Simulation summary

crystal & space group & case & observed & method & cell volume per atom [Å³/atom] \\
\hline
Sr2MnO4 & I4/mmm & +0.8% biaxial strain in the (001) plane & unstrained Sr2MnO4 (I4/mmm): volume = 12.80 Å³/atom (diffraction) & GGA-PBE & 13.2 \\